When Hf$_{5}$InSb$_{3}$ (P6$_{3}$/mcm, hexagonal) is calculated with r2SCAN, the formation enthalpy is -0.5 eV per atom.

We ran r2SCAN on CuV$_{2}$O$_{4}$ (Fd$\bar{3}$m, cubic) and found that its formation enthalpy is -2.2 eV per atom.

When LuSc(BO3)2 (R-3) is calculated with r2SCAN, the formation enthalpy is -3.3 eV per atom.

We ran r2SCAN on M'-yttrium tantalate and found that its formation enthalpy is -3.6 eV per atom. Experimentally, it has a formation enthalpy of -2067 kJ/mol, or -3.571 eV/atom (M' monoclinic, powder, 298 K, oxide melt solution calorimetry with literature oxide enthalpies).

We ran r2SCAN+rVV10 on SrPbW2O8 (I-4) and found that its formation enthalpy is -2.5 eV per atom.

When Ba3Ge2Si2Te (I-42m) is calculated with r2SCAN+rVV10, the formation enthalpy is -0.9 eV per atom.

We ran r2SCAN+rVV10 on Ca$_{2}$Be$_{3}$SnAs$_{4}$ (R$\bar{3}$m, rhombohedral) and found that its formation enthalpy is -0.7 eV per atom.

We ran r2SCAN on YZrCu$_{2}$As$_{3}$ (R3m, rhombohedral) and found that its formation enthalpy is -0.9 eV per atom.

When PbMg$_{8}$Si$_{7}$F$_{48}$ (P1, triclinic) is calculated with r2SCAN, the formation enthalpy is -3.5 eV per atom.

We ran r2SCAN on VAgAl (P4/nmm, tetragonal) and found that its formation enthalpy is -0.2 eV per atom.

When Al3(CN2)3N (R3) is calculated with r2SCAN, the formation enthalpy is -0.6 eV per atom.

We ran r2SCAN+rVV10 on Cs2Ba4Ag2Au21 (C2/m) and found that its formation enthalpy is -0.4 eV per atom.

We ran r2SCAN on MoO3·H2O (P-1) and found that its formation enthalpy is -1.6 eV per atom. As measured, it has a formation enthalpy of -1046 kJ/mol for H2MoO4, or -1.5487 eV/atom (white form).

We ran r2SCAN+rVV10 on TlGeF$_{3}$ (R3m, rhombohedral) and found that its formation enthalpy is -2.1 eV per atom.

We ran r2SCAN on BPH (R3m, rhombohedral) and found that its formation enthalpy is -0.3 eV per atom.

When ordered Sc$_{2}$Se$_{2.5}$S$_{0.5}$ (F222, orthorhombic) is calculated with r2SCAN+rVV10, the formation enthalpy is -2.0 eV per atom.